{"compound": "(010) AlInN6Sc4 surface", "space_group": "Pmmn, #59", "system": "9.4-Å-thick slab", "method": "optB88-vdW", "ionization potential [eV]": 3.79}
{"compound": "Sc2TiSiO7", "space_group": "Cm", "system": "(010) surface, 4.3 Å film", "method": "PBE", "ionization potential [eV]": 5.30}
{"compound": "ZrO2", "space_group": "P42/nmc", "system": "(100) surface, 3.6 Å film", "method": "PBE", "ionization potential [eV]": 6.23}
{"compound": "(11-20) BiIn2Sb surface", "space_group": "R3m, #160", "system": "9.5-Å-thick slab", "method": "PW91", "ionization potential [eV]": 4.23}
{"compound": "(001) monoclinic hafnium(IV) oxide surface", "space_group": "P21/c, #14", "system": "13.2-Å-thick slab", "method": "HSE06@PBE", "ionization potential [eV]": 8.32}
{"compound": "Ba2Li2CS", "space_group": "P-6m2", "system": "(11-20) surface, 8.3 Å film", "method": "PBE0@PBE", "ionization potential [eV]": 2.93}
{"compound": "Nb2S5", "space_group": "Pmmn, #59", "system": "2D form, 2 ML", "method": "vdW-DF2", "ionization potential [eV]": 6.59}
{"compound": "Ge3HSi", "system": "2D form, H → Cl in the outermost H layer", "method": "PBEsol", "ionization potential [eV]": 5.79}
{"compound": "(11-20) ordered InP0.5As0.5 surface", "space_group": "R3m, #160", "system": "8.6-Å-thick slab", "method": "PBE+D3(BJ)", "ionization potential [eV]": 5.06}
{"compound": "Zn5S4Se", "space_group": "Imm2", "system": "(100) surface, 7.7 Å film", "method": "PBEsol", "ionization potential [eV]": 5.98}
{"compound": "Ga2In4SSe5", "space_group": "Cm, #8", "system": "2D form, 1 monolayer", "method": "LDA", "remark": "doubtful", "ionization potential [eV]": 6.02}
{"compound": "beta-Ge3N4", "space_group": "P63/m", "system": "(0001) surface, 7.8 Å film", "method": "PBE+D3", "ionization potential [eV]": 5.93}
{"compound": "moly disulfide", "system": "neutral antisite sulfur on the molybdenum sublattice (SMo) in a sheet, simulation box of 36 atoms", "method": "PBEsol", "ionization potential [eV]": 5.64}
{"compound": "BiSbSc2Se2Te4", "system": "2D form", "method": "PBEsol", "ionization potential [eV]": 5.41}
{"compound": "(10-10) mercury(II) sulfide surface", "space_group": "P63mc, #186", "system": "3.7-Å-thick slab", "method": "LDA", "ionization potential [eV]": 5.59, "lab value": "HgS (phase not stated): ionisation energy 5.9 eV (photoelectric threshold)"}
{"compound": "GaAlNP", "space_group": "Cm", "system": "(010) surface, 5.2 Å film", "method": "HSE06@PBE", "ionization potential [eV]": 5.62}
{"compound": "(11-20) Cd3Se2Te surface", "space_group": "P3m1, #156", "system": "9.0-Å-thick slab", "method": "PBE", "ionization potential [eV]": 5.56}
{"compound": "(10-10) hexagonal indium mononitride surface", "system": "12.4-Å-thick slab", "method": "PBE", "ionization potential [eV]": 5.13}
{"compound": "(11-20) ordered In0.5Ga0.5Sb surface", "space_group": "P3m1, #156", "system": "6.8-Å-thick slab", "method": "HSE06+D3(BJ)", "ionization potential [eV]": 5.29}
{"compound": "quartz (silicon(IV) oxide)", "space_group": "P3221, #154", "system": "(0001) slab, 9.1-Å-thick slab", "method": "PBE", "ionization potential [eV]": 8.36, "lab value": "SiO2 (amorphous): ionisation energy 9.4 eV"}
{"compound": "WS2", "space_group": "P63/mmc", "system": "sheet, 2 layers", "method": "MS2", "ionization potential [eV]": 5.41, "lab value": "WS2 (R3m): ionisation energy 5.74 eV (film, 1 layer)"}
{"compound": "(100) BaBiClO2 surface", "space_group": "Cmcm, #63", "system": "5.8-Å-thick slab", "method": "HSE06", "ionization potential [eV]": 6.98}
{"compound": "Sn2SSe", "space_group": "Amm2", "system": "sheet, 2 layers", "method": "LDA", "remark": "doubtful", "ionization potential [eV]": 4.58}
{"compound": "(100) orthorhombic magnesium silicon nitride surface", "system": "10.6-Å-thick slab", "method": "PBEsol+D3", "ionization potential [eV]": 4.67}
{"compound": "(110) Cl2ILi3 surface", "space_group": "I4/mmm, #139", "system": "8.2-Å-thick slab", "method": "PBEsol", "ionization potential [eV]": 6.45}
{"compound": "HfTiO4", "space_group": "P21212", "system": "(010) surface, 7.6 Å film", "method": "revPBE", "ionization potential [eV]": 6.17}
{"compound": "Si2CGe", "space_group": "Pmn21", "system": "(100) surface, 8.6 Å film", "method": "LDA", "ionization potential [eV]": 4.97}
{"compound": "(11-20) ordered CdS0.5Se0.5 surface", "space_group": "P3m1, #156", "system": "4.2-Å-thick slab", "method": "HSE06", "ionization potential [eV]": 6.60}
{"compound": "(001) calcium diiodide surface", "space_group": "Pnnm, #58", "system": "11.4-Å-thick slab", "method": "HSE06@PBE", "ionization potential [eV]": 6.63}
{"compound": "scheelite-type BaWO4", "space_group": "I41/a", "system": "(001) surface, 9.7 Å film", "method": "PBE", "ionization potential [eV]": 6.94}
{"compound": "diamond (carbon)", "system": "(110) slab, 8.8-Å-thick slab passivated with hydrogen", "method": "PBE", "ionization potential [eV]": 3.13}
{"compound": "(001) BRbSe3 surface", "space_group": "P21/c, #14", "system": "11.9-Å-thick slab", "method": "r2SCAN", "ionization potential [eV]": 4.92}